Computed values

* Zr<sub>2</sub>Te (space group Cmcm, no. 63): HSE06 volume 22 Å3/atom
* SrMg<sub>6</sub>Al<sub>2</sub> (space group P4/mmm, no. 123), -0.75% equibiaxial strain in (001): PBEsol volume 24 Å3/atom
* HP1-silicon disulfide: HSE06+D3 volume 24 Å3/atom [experimental value: SiS2 (I-42d): volume 21.34 Å³/atom (diffraction)]
* ScPt<sub>6</sub>Ag (space group P4/mmm, no. 123), -0.8% equibiaxial strain in (001): LDA volume 15 Å3/atom
* ZrSe2 (space group R-3m): rev-vdW-DF2 volume 26 Å3/atom
* Sc4AgHg2In (space group R-3m): PBEsol volume 21 Å3/atom
* hexagonal tantalum diboride: MS2 volume 9 Å3/atom [experimental value: volume 8.98 Å³/atom (diffraction)]
* Hf4NbSe5Te5 (space group P3m1): r²SCAN+rVV10 volume 27 Å3/atom
* Mn<sub>3</sub>B (space group Pnma, no. 62): PBEsol volume 9 Å3/atom
* OsRuRh<sub>8</sub> (space group P2/m, no. 10): HSE06 volume 13 Å3/atom
* In7GaSe4S4 (space group P3m1), +3% biaxial strain in the (0001) plane: r²SCAN+D3(BJ) volume 28 Å3/atom
* KRbCd<sub>2</sub>Sb<sub>2</sub>Cl<sub>12</sub> (space group C2, no. 5): PBEsol volume 31 Å3/atom
* CaFeSn (space group P4/nmm, no. 129): LDA (remark: doubtful: it relaxed to a cell whose proportions differ from the given one's by over 8%) volume 21 Å3/atom
* CsNa<sub>2</sub>SbSe<sub>4</sub> (space group I-42m, no. 121): vdW-DF-cx volume 33 Å3/atom
* GdNi<sub>3</sub>In<sub>6</sub> (space group Pmmn, no. 59): PBE+U volume 20 Å3/atom
* FeCo<sub>2</sub>NiPd (space group P1, no. 1): PET-OMat-S (machine-learned potential) volume 12 Å3/atom
* Ag<sub>2</sub>GeS<sub>3</sub> (space group Cmc2<sub>1</sub>, no. 36), +1.6% equibiaxial strain in (100): PBEsol volume 22 Å3/atom [experimental value: unstrained Ag2GeS3 (Cmc21): volume 22.06 Å³/atom (diffraction)]
* BaCaAg<sub>2</sub>As<sub>2</sub> (space group P-3m1, no. 164), -1.5% axial strain in the [11-20] direction: r2SCAN volume 25 Å3/atom
* C<sub>10</sub>H<sub>8</sub>I<sub>2</sub>N<sub>2</sub>Pt (space group C2/c, no. 15), under 1 GPa pressure: PET-OMat-S+D3(BJ) (machine-learned potential) (remark: doubtful: it relaxed to a cell whose proportions differ from the given one's by over 8%) volume 12 Å3/atom [experimental value: C10H8I2N2Pt (C2/c) at ambient pressure: volume 13.24 Å³/atom (295 K, diffraction)]
* NbNi4 (space group I4/m): HISS+SOC volume 12 Å3/atom
* NiPt<sub>2</sub>Cu<sub>3</sub> (space group Pmmm, no. 47): SevenNet-l3i5 (machine-learned potential) volume 13 Å3/atom
* Ni<sub>2</sub>AuIn (space group P4/mmm, no. 123), -0.75% equibiaxial strain in (100): MACE-MPA-0 (machine-learned potential) volume 15 Å3/atom
* Mg<sub>4</sub>Bi<sub>3</sub>SbO<sub>14</sub> (space group C2/m, no. 12): r2SCAN volume 12 Å3/atom
* La<sub>4</sub>InGa<sub>3</sub>O<sub>12</sub> (space group P-1, no. 2): PBEsol volume 12 Å3/atom
* Y<sub>2</sub>NBi (space group P4/nmm, no. 129): PET-MAD-S 1.6 (machine-learned potential) volume 23 Å3/atom
* Ta2NbB6 (space group R-3m): r2SCAN volume 9 Å3/atom
* Al₅GaInAs₇ (space group No. 160): GFN1-xTB (tight binding) volume 23 Å3/atom
* Sc<sub>3</sub>As<sub>2</sub>Se (space group P6<sub>3</sub>/mmc, no. 194), +3% axial strain in the [0001] direction: r2SCAN volume 21 Å3/atom
* Cu4AlInS6 (space group Cm), -1% uniaxial strain along [001]: HSE06 volume 19 Å3/atom
* HfTaMo<sub>2</sub>Ge<sub>2</sub> (space group P4mm, no. 99): MS-B86bl volume 17 Å3/atom
* C<sub>16</sub>H<sub>4</sub>F<sub>6</sub>P<sub>2</sub>Se<sub>2</sub> (space group P-1, no. 2), under 1.5 GPa pressure: HSE06+D3 volume 12 Å3/atom
* NbTe<sub>2</sub> (niobium ditelluride) (space group P-6m2, no. 187), -3% axial strain in the [1-100] direction: HSE06+D3(BJ) volume 24 Å3/atom [experimental value: unstrained NbTe2 (C2/m): volume 26.20 Å³/atom (diffraction)]